Calculated properties

crystal & space group & theory & result & expt. \\
\hline
SnZnCu2Te2Se2 & C2 & Boltzmann equation in r2SCAN+rVV10 & wave-like tunneling fraction of the lattice thermal conductivity at 300 K from r2SCAN with van der Waals corrections 1.00 %; r2SCAN+vdW average phonon linewidth-to-frequency ratio at 300 K 1.9 % & - \\
PbCdSiS4 & Ama2 & Boltzmann equation in r2SCAN+rVV10 & wave-like tunneling fraction of the lattice thermal conductivity at 300 K from r2SCAN with van der Waals corrections 26 %; lattice thermal conductivity anisotropy ratio κ_max/κ_min at 300 K (BTE, r2SCAN) 1.42; lattice contribution to the thermal conductivity along the least conducting axis at 300 K, calculated by solving the BTE with the r²SCAN functional 0.49 W/mK; r2SCAN+vdW average phonon linewidth-to-frequency ratio at 300 K 4.9 %; average κL at 300 K (BTE, r2SCAN) 0.58 W/mK & - \\
Sn2BeZnCs4Te8 & Cc & Boltzmann equation in r2SCAN+rVV10 & wave-like tunneling fraction of the lattice thermal conductivity at 300 K from r2SCAN with van der Waals corrections 42 %; lattice thermal conductivity anisotropy ratio κ_max/κ_min at 300 K (BTE, r2SCAN) 1.77; lattice contribution to the thermal conductivity along the least conducting axis at 300 K, calculated by solving the BTE with the r²SCAN functional 0.20 W/mK; r2SCAN+vdW average phonon linewidth-to-frequency ratio at 300 K 4.9 %; average κL at 300 K (BTE, r2SCAN) 0.29 W/mK & - \\
InBa11Sb2As7 & Iba2 & Boltzmann equation in r2SCAN+rVV10 & wave-like tunneling fraction of the lattice thermal conductivity at 300 K from r2SCAN with van der Waals corrections 42 %; r2SCAN+vdW average phonon linewidth-to-frequency ratio at 300 K 3.2 % & - \\
CdCs2GeSe4 & I-42m & Boltzmann equation in r2SCAN+rVV10 & wave-like tunneling fraction of the lattice thermal conductivity at 300 K from r2SCAN with van der Waals corrections 8.00 %; lattice thermal conductivity anisotropy ratio κ_max/κ_min at 300 K (BTE, r2SCAN) 2.83; lattice contribution to the thermal conductivity along the least conducting axis at 300 K, calculated by solving the BTE with the r²SCAN functional 0.76 W/mK; r2SCAN+vdW average phonon linewidth-to-frequency ratio at 300 K 2.8 %; average κL at 300 K (BTE, r2SCAN) 1.21 W/mK & - \\
barium triselenide (BaSe3) & P-42_1m & Boltzmann equation in r2SCAN+rVV10 & wave-like tunneling fraction of the lattice thermal conductivity at 300 K from r2SCAN with van der Waals corrections 7.00 %; lattice thermal conductivity anisotropy ratio κ_max/κ_min at 300 K (BTE, r2SCAN) 1.05; lattice contribution to the thermal conductivity along the least conducting axis at 300 K, calculated by solving the BTE with the r²SCAN functional 1.28 W/mK; r2SCAN+vdW average phonon linewidth-to-frequency ratio at 300 K 2.9 %; average κL at 300 K (BTE, r2SCAN) 1.33 W/mK & thermal conductivity 1.07 W/(m K) (polycrystal, 295 K, total thermal conductivity of a semiconductor) \\
Ca2CdBi2 & Cmc21 & Boltzmann equation in r2SCAN+rVV10 & wave-like tunneling fraction of the lattice thermal conductivity at 300 K from r2SCAN with van der Waals corrections 20 %; lattice thermal conductivity anisotropy ratio κ_max/κ_min at 300 K (BTE, r2SCAN) 1.44; lattice contribution to the thermal conductivity along the least conducting axis at 300 K, calculated by solving the BTE with the r²SCAN functional 0.49 W/mK; r2SCAN+vdW average phonon linewidth-to-frequency ratio at 300 K 6.1 %; average κL at 300 K (BTE, r2SCAN) 0.57 W/mK & - \\
Cs3AsTe3 & P2_1/m & Boltzmann equation in r2SCAN+rVV10 & wave-like tunneling fraction of the lattice thermal conductivity at 300 K from r2SCAN with van der Waals corrections 25 %; lattice thermal conductivity anisotropy ratio κ_max/κ_min at 300 K (BTE, r2SCAN) 1.54; lattice contribution to the thermal conductivity along the least conducting axis at 300 K, calculated by solving the BTE with the r²SCAN functional 0.26 W/mK; r2SCAN+vdW average phonon linewidth-to-frequency ratio at 300 K 4.4 %; average κL at 300 K (BTE, r2SCAN) 0.33 W/mK & - \\